SevenNet-l3i5 (machine-learned potential) run on BaO6PbTi2 (P4mm) finished: E_form = -2.69 eV atom⁻¹
r2SCAN+rVV10 run on gold (I4/mmm) finished: elastic constant C44 = 34.58 GPa
PBE run on cubic perovskite calcium stannate (Pm-3m) finished: GH = 82.86 GPa, aggregate Young's modulus Y (VRH) = 209.6 GPa, elastic constant C11 = 291.6 GPa, elastic constant C12 = 76.70 GPa, elastic constant C44 = 69.58 GPa; vs lab value: CaSnO3 (Pnma): shear modulus = 89.3 GPa (powder, ultrasonic interferometry)
TPSS run on Ag3In3Sn2 (Pmm2) finished: near-Fermi-level density of states (DOS, window half-width ≈ 0.2 eV) = 0.369 states/eV per atom
PBEsol run on PbHg3S4 (R3m) finished: computed energy band gap = 0.25 eV
PBE+U run on BaMn3O12Sn4 (Im-3) finished: magnetic moment = 0.25 μB/atom
PBEsol run on Sc (Im-3m) finished: near-Fermi-level density of states (DOS, window half-width ≈ 0.2 eV) = 2.513 states/eV per atom, mean carrier speed at the Fermi energy = 2.328 10⁵ m/s
PBEsol run on AlGa3O8Zn2 (R-3m), +0.75% biaxial strain in the (0001) plane finished: out-of-plane strain normal to (0001) = -0.491 %
r2SCAN run on iron tetraboride (Pnnm) finished: calculated density = 4.623 g/cm³, ⟨dNN⟩ = 1.755 Å, lattice parameter a = 4.514 Å, b-axis lattice constant = 5.254 Å, c-axis lattice parameter = 3.001 Å, average nearest-neighbor distance at the 12-coordinate Fe site = 2.135 Å; vs lab value: a = 4.579, b = 5.298, c = 2.999 Å (orthorhombic Pnnm, single crystal X-ray diffraction, on the paper's own axes)
MACE-MPA-0 (machine-learned potential) run on β-iron monoboride, -1.2% biaxial strain in the (100) plane finished: energy difference ΔE with respect to the unstrained lattice = 3.653 meV/atom, average of the two in-plane principal stresses (tension taken as positive) = -6.357 GPa
PBEsol run on LaO12Sb5 (R-3m), +1.2% biaxial strain in the (0001) plane finished: energy difference ΔE with respect to the unstrained lattice = 2.864 meV/atom, average of the two in-plane principal stresses (tension taken as positive) = 2.743 GPa
r2SCAN run on SiGe (Pmm2), -1.5% biaxial strain in the (001) plane finished: volume = 21.1 Å³/atom
LDA+U run on CdMnO6Ti2 (R3), +3.6% shear strain between [11-20] and [0001] finished: magnetic moment = 0.50 μB/atom
Tersoff (force field) run on Ge3Si (P-3m1), +0.8% uniaxial strain along [0001] finished: energy difference ΔE with respect to the unstrained lattice = 0.690 meV/atom, σ (uniaxial, tension positive) = 1.258 GPa
PBEsol run on YTlOSe (Pmm2) finished: me* = 0.37 m0
PBEsol run on Cd2MgSeTe2 (P3m1), -1.6% uniaxial strain along [1-100] finished: volume = 31.4 Å³/atom